Computed values

According to r²SCAN, Cd3GeS4 (R3m) has an average volume per atom of 21 A^3/atom.

At the r²SCAN level, tetragonal ordered Sn$_{0.75}$Si$_{0.25}$ (P-4m2) (uniaxial strain ∥ [110]: +0.8%) shows an average volume per atom of 31 A^3/atom.

According to Stillinger-Weber (force field), Cd4Hg3SeTe6 (R3m) has an average volume per atom of 33 A^3/atom.

According to PBE+D3(BJ), trigonal AlBN$_{2}$ (P3m1) has an average volume per atom of 12 A^3/atom.

At the GGA-PBEsol level, BaMnZn2 (P4/mmm) (no spin) shows an average volume per atom of 19 A^3/atom.

As measured, unstrained Li2SrNb2O7 (Cmcm) has a volume of 11.74 Å³/atom (diffraction). At the PET-MAD-S 1.6 (machine-learned potential) level, orthorhombic lithium strontium niobium oxide (Li$_{2}$SrNb$_{2}$O$_{7}$) (Cmcm) (uniaxial strain ∥ [010]: -1.5%) shows an average volume per atom of 12 A^3/atom.

At the PET-OMat-S (machine-learned potential) level, Cr3Fe3Sn2 (P-6m2) (-2% uniaxial strain along [0001]) shows an average volume per atom of 14 A^3/atom.

According to PBE+D3(BJ), hexagonal niobium tungsten oxide (NbWO$_{4}$) (P-6m2) ((0001) biaxial strain, ε = +1%) has an average volume per atom of 12 A^3/atom.

At the GGA-PBEsol level, hexagonal hafnium zirconium nitride (HfZr$_{5}$N$_{6}$) (P-6m2) ((10-10) biaxial strain, ε = +2.4%) shows an average volume per atom of 12 A^3/atom.

According to rev-vdW-DF2, InGaPI (P4mm) has an average volume per atom of 27 A^3/atom.

According to GGA-PBEsol, orthorhombic barium calcium arsenide (Ba$_{2}$CaAs$_{2}$) (Cmc2$_{1}$) has an average volume per atom of 35 A^3/atom.

According to PET-OMAD-S+D3(BJ) (machine-learned potential), orthorhombic tantalum nickel sulfide (Cmcm) ((010) biaxial strain, ε = -0.5%) has an average volume per atom of 18 A^3/atom.

Experiment gives unstrained ScBO3 (R-3c) a volume of 9.93 Å³/atom (diffraction). According to GGA-PBE, calcite-type scandium orthoborate (R-3c) ((11-20) biaxial strain, ε = +2%) has an average volume per atom of 11 A^3/atom.

At the SevenNet-0+D3(BJ) (machine-learned potential) level, trigonal ordered GaTe$_{0.25}$Se$_{0.25}$S$_{0.5}$ (P3m1) shows an average volume per atom of 24 A^3/atom.

In experiments on unstrained MgO (Fm-3m), the volume is 9.44 Å³/atom (diffraction). According to CHGNet 0.3.0 (machine-learned potential), cubic magnesia (Fm-3m) ((001) biaxial strain, ε = +2%) has an average volume per atom of 10 A^3/atom.

At the GGA-PBE level, Mg3CdZn4O8 (Pm) (+3% biaxial strain in the (001) plane) shows an average volume per atom of 13 A^3/atom.

At the PET-OMAD-S (machine-learned potential) level, AuAg2Bi2 (Cmce) (-1.2% biaxial strain in the (100) plane) shows an average volume per atom of 22 A^3/atom.

According to MACE-MPA-0 (machine-learned potential), monoclinic platinum palladium nickel germanide (PtPdNi$_{2}$Ge$_{4}$) (Pm) has an average volume per atom of 15 A^3/atom.

According to GGA-PBEsol, GdNiAl3 (I4mm) has an average volume per atom of 18 A^3/atom.

According to GGA-PBEsol, monoclinic ordered Zr$_{0.25}$Ti$_{0.75}$O$_{2}$ (P2) (uniaxial strain ∥ [001]: -1.6%) has an average volume per atom of 11 A^3/atom.

When unstrained GeO2 (P42/mnm) is measured, the volume is 9.21 Å³/atom (diffraction). According to LAK, α-cristobalite germanium oxide (uniaxial strain ∥ [110]: +1%) (remark: doubtful: the cell may not be fully relaxed) has an average volume per atom of 15 A^3/atom.

At the r²SCAN level, rhombohedral MgZnNI (R3m) shows an average volume per atom of 17 A^3/atom.

According to MACE-MPA-0 (machine-learned potential), monoclinic ordered Hf$_{0.8}$Zr$_{0.2}$O$_{2}$ (C2/m) has an average volume per atom of 11 A^3/atom.

At the SevenNet-l3i5 (machine-learned potential) level, monoclinic Ag$_{2}$HgSiO$_{4}$ (Pc) (uniaxial strain ∥ [010]: +1.6%) shows an average volume per atom of 15 A^3/atom.